DFT results

Formula & Symmetry & System & Functional & Remark & Result & experimental value \\
\hline
tetragonal ZrOS & - & - & DFT (r2SCAN) & - & bulk modulus K 180 GPa & - \\
K2YO6Br & Fm-3m & - & WC & - & computed energy gap 0.72 eV & - \\
Al3InS6 & Cm & +2% biaxial strain in the (001) plane & DFT (r2SCAN) & - & static k value 6.6 & - \\
AuIn & Pm3̄m, #221 & - & sX-LDA & - & average DOS within approximately ±0.2 eV of the Fermi level 0.377 states/eV per atom; mean Fermi velocity ⟨vF⟩ 13.82 10⁵ m/s & - \\
ordered In₀.₇₅Ga₀.₂₅Sb & P4̄m2, #115 & - & DFT (LDA) & - & bulk modulus K 48 GPa & - \\
Ca₆Se₃S₂ & C2/m, #12 & - & hybrid DFT (HSE06) & - & computed energy gap 0.84 eV & - \\
ordered AlP₀.₂₅As₀.₇₅ & P4̄m2, #115 & (001) in-plane biaxial strain of +3%, no out-of-plane cell relaxation & DFT (r2SCAN) & - & average distance from each atom to its closest neighbor 2.478 Å; shortest As–X distance (X in the first shell) 2.497 Å; maximum distance from As to its first-shell neighbors 2.499 Å & - \\
CdPo & F4̄3m, #216 & - & r²SCAN+rVV10+SOC & - & mean atomic volume 38.2 A^3/atom & volume = 37.01 Å³/atom (diffraction) \\
NaInO₂ & I4̄2d, #122 & - & PET-OMat-S (machine-learned potential) & doubtful: it relaxed to a cell whose proportions differ from the given one's by over 8%; without LO-TO splitting & top zone-centre optical mode 587 cm^-1 & - \\
LiMgIrSn & F4̄3m, #216 & - & DFT (LDA) & - & elastic tensor component C44 84.93 GPa; Hill-averaged Poisson ratio 0.310; polycrystalline longitudinal sound velocity 4.544 km/s; transverse sound velocity vt of the polycrystalline aggregate 2.384 km/s; θD^el 318.1 K & - \\
Sb₃AlNAs₃ & Cm, #8 & (001) in-plane biaxial strain of -3% & DFT-PBEsol & - & a-axis length 14.83 Å; unit-cell edge length b 3.751 Å; lattice parameter c 6.661 Å; density ρ 5.656 g/cm^3; average distance from each atom to its closest neighbor 2.336 Å; shortest Al–X distance (X in the first shell) 1.855 Å & - \\
WTi & Fd3̄m, #227 & - & DFT (r2SCAN) & doubtful & mean Fermi velocity ⟨vF⟩ 4.243 10⁵ m/s & - \\
Mn₄HgSeTe₄ & I4̄, #82 & fixed Cd₄HgSeTe₄ cell & DFT (r2SCAN) & - & largest local magnetic moment (spin contribution) 4.601 Bohr magnetons & - \\
BaRuSb & P4/nmm, #129 & - & DFT (LDA) & - & average DOS within approximately ±0.2 eV of the Fermi level 0.783 states/eV per atom & - \\
Zr2N2Te & P63/mmc & at 10 GPa & r²SCAN-L & - & mean atomic volume 15.7 A^3/atom & - \\
KBe₄As₃ & P4/mmm, #123 & - & DFT (r2SCAN) & - & average electron effective mass 0.40 m₀ & - \\